Simulation summary

formula, space group, system, method, average volume per atom [Å³/atom], experimental value
MgZnO2, R3m, -0.75% biaxial strain in the (10-10) plane, PET-OMAD-S (machine-learned potential), 11.8, -
β-NaS, -, (0001) plane strained biaxially by +0.5%, DFT-PBE, 23.1, unstrained NaS (R-3m): volume 26.23 Å³/atom (diffraction)
CoNi3Ge2Si2, Pm, +1% biaxial strain in the (001) plane, AM05, 12.5, -
RhAuGe2, Pmn21, -, DFT-PBEsol, 16.4, -
tetragonal CdBaSb₂, #139, -, DFT-PBEsol, 32.0, -
orthorhombic SnZnCSe, #24, -, DFT-PBE, 19.9, -
tetragonal GeS₂, #122, -, PET-MAD-S 1.6 (machine-learned potential), 24.3, volume 22.88 Å³/atom (diffraction)
Mo3Ni2Si10, I4/mmm, -, DFT-PBE, 14.7, -
cubic WCoSr₂S₆, #225, P = 4 GPa, PET-OMat-S (machine-learned potential), 19.8, -
RbAsF6, R-3, -, DFT-PBE, 16.9, -
rhombohedral MoTeSe, #160, -, optB88-vdW, 24.1, -
monoclinic Ni₃Fe₅, #5, -, PET-OMat-S (machine-learned potential), 11.4, -
BiVO4, P4/nbm, -, MACE-MPA-0 (machine-learned potential), 13.1, BiVO4 (Pbcn): volume 13.51 Å³/atom (diffraction)
monoclinic PbIn₂HgMg₂, #6, -, DFT (LDA), 23.0, -
monoclinic Pb₃SnSe₂Te₂, #12, -, DFT-PBE, 32.4, -
B2 AuMn, #221, -, DFT (LDA), 14.7, -
rhombohedral ordered Hf₀.₇₅Ti₀.₂₅N, #166, (0001) plane strained biaxially by +3%, PET-MAD-S 1.6 (machine-learned potential), 11.5, -
cubic ordered W₀.₇₅Mo₀.₂₅, #221, -, DFT-PBEsol, 15.9, -
monoclinic ordered Sc₀.₈Al₀.₂N, #12, -, PET-MAD-S 1.6+D3(BJ) (machine-learned potential), 10.6, -
Ba2SnPbO6, P4/mmm, -, DFT-PBEsol, 14.8, -
B2 ZrRu, Pm-3m, at 2 GPa, DFT-PBEsol, 16.7, ZrRu (Pm-3m) at ambient pressure: volume 17.16 Å³/atom (diffraction)
trigonal Pb₃C₂Ge, #156, -, DFT (LDA), 20.9, -
trigonal ordered In₀.₅Ga₀.₅Sb, #156, uniaxially strained by +1.5% along [11̄00], DFT-PBE, 33.5, -
orthorhombic ReMo₂WS₈, #25, uniaxially strained by +1.2% along [010], rev-vdW-DF2, 18.0, -